{"formula": "CaV2O6", "sg": "C2/m", "xc": "GW (G0W0@r2SCAN)", "calculated E_gap [eV]": 4.52}
{"formula": "LiMgRhO4", "sg": "Imma", "xc": "DFT (r2SCAN)", "formation energy from the elements [eV/atom]": -1.69}
{"formula": "LaNiO3", "sg": "R-3c", "xc": "r2SCAN+U", "DOS(EF) [per eV per atom]": 0.13}
{"formula": "NiPdAs", "sg": "P-62m", "xc": "DFT (r2SCAN)", "L*": 77, "a*": 1, "CIELAB b*": 2, "C* (CIELAB color)": 2}
{"formula": "Pd2Cu3Ag", "sg": "P4/mmm", "xc": "DFT (r2SCAN)", "L*": 83, "a*": 0.00, "CIELAB b*": 6, "C* (CIELAB color)": 6}
{"formula": "Tb2PtAl6Si4", "sg": "R-3m", "xc": "DFT (r2SCAN)", "formation energy from the elements [eV/atom]": -0.59}
{"formula": "CaIn2Ga4", "sg": "Cmcm", "xc": "DFT (r2SCAN)", "mean Ca Bader volume [Å3]": 15.3, "mean In Bader volume [Å3]": 25.8, "mean Ga Bader volume [Å3]": 22.4}
{"formula": "RaIrF6", "sg": "R-3m", "xc": "DFT (r2SCAN)", "magnetic moment at the Ir site [μB]": 0.51}
{"formula": "Y6Pt2Te3S", "sg": "C2/m", "xc": "r2SCAN+rVV10", "unscreened intraband plasma energy [eV]": 1.93, "minimum Drude plasma frequency over polarization directions [eV]": 1.69, "ħω of the lowest plasmon [eV]": 15.11, "αs (opaque sample) [%]": 61, "VLT (10 nm film) [%]": 54, "width of the hyperbolic region [eV]": 0.00}
{"formula": "Cs3TeO4Cl", "sg": "P-43m", "xc": "r2SCAN+rVV10", "volume per atom [A^3/atom]": 29.4}
{"formula": "YCo4Al", "sg": "F-43m", "experiment": "YCo4Al (alloy, P6/mmm): saturation moment per atom 0.7 μB (4 K, magnetisation to 9 T)", "xc": "DFT (r2SCAN)", "μ_0M_s [T]": 0.85, "spin polarisation P(EF) [%]": -70}
{"formula": "PuIBrF", "sg": "R3m", "xc": "r2SCAN+rVV10", "effective valence band density of states (300 K) [cm⁻³]": 3.3e+20, "energy separation to the next valence band of the same spin [eV]": 0.18, "energy spacing ΔE between the α- and β-spin valence-band tops [eV]": 1.02}